DFT results

TiHfSr2O6 (space group P4mm, #99)
functional: PBE
energy difference ΔE with respect to the P4/mmm phase: -0.18 meV per atom

InGaAlSb3 (space group P3m1)
functional: PBE
V/N: 32 Å3/atom

Cd4HgS4Se (space group I-4m2, #119), same cell size and shape as PbCd4S4Se
functional: LDA
average nearest-neighbour interatomic distance: 2.559 Å
Hg-site bond length averaged over the 4 nearest neighbours: 2.569 Å

FeY2NaO6 (space group R-3, #148), [0001] axis strained uniaxially by -1.5%
functional: r2SCAN
V/N: 11 Å3/atom

rutile TiO2, [001] axis strained uniaxially by +1%
functional: Buckingham (force field)
V/N: 10 Å3/atom
experiment: unstrained TiO2 (P42/mnm): volume = 10.41 Å³/atom (diffraction)

NbZrHf4N6 (space group P3m1, #156), (0001) plane strained biaxially by -1.5%
functional: SCAN
average DOS within approximately ±0.4 eV of the Fermi level: 0.300 states/eV per atom

ScYB2O6 (space group R-3, #148), (0001) plane strained biaxially by +3%
functional: PBE
cell length a: 5.040 Å
c: 15.54 Å
calculated density: 3.665 g/cm³
average nearest-neighbour interatomic distance: 1.568 Å
distance from scandium to the closest atom in its first coordination shell: 2.164 Å
first-shell Sc bond distance (max.): 2.164 Å

Ti2HfSiO8 (space group Pmmm, #47)
functional: LAK
V/N: 11 Å3/atom

Ti5Hf3N8 (space group P2/m, #10)
functional: PET-OMat-S (machine-learned potential)
lowest Γ-point phonon frequency excluding acoustic modes (imaginary reported as negative): 92.46 1/cm

3R-MoTe2
functional: GW (G0W0@PBE)
computed minimum direct energy gap: 1.336 eV
experiment: MoTe2 (P63/mmc): smallest direct gap = 1.06 eV (spectroscopic ellipsometry)

Nb2B (space group I4/mcm, #140)
functional: PBEsol
ΔEf: -0.5 eV/atom

MgRh6P4 (space group P-6m2)
functional: revPBE
computed band gap: 0.0 eV

Pb2SSe (space group P4/nmm, #129)
functional: LDA
remark: without LO-TO splitting
highest Γ-point phonon frequency: 192 1/cm

Ruddlesden-Popper MnSr2O4, under +3.38% shear between [100] and [001]
functional: PBE
highest spin magnetic moment among all atomic sites: 2.583 μ_B
experiment: unstrained MnSr2O4 (K2NiF4 type, I4/mmm): ordered moment = 2.42 μB (for Mn, along c, neutron diffraction)

SnGe2Te3 (space group P-3m1, #164)
functional: SevenNet-l3i5 (machine-learned potential)
V/N: 29 Å3/atom

SnFe2PbO6 (space group R3, #146), under +6.75% shear between [1-100] and [11-20]
functional: PBE
net magnetic moment μ: 0.0 μB/atom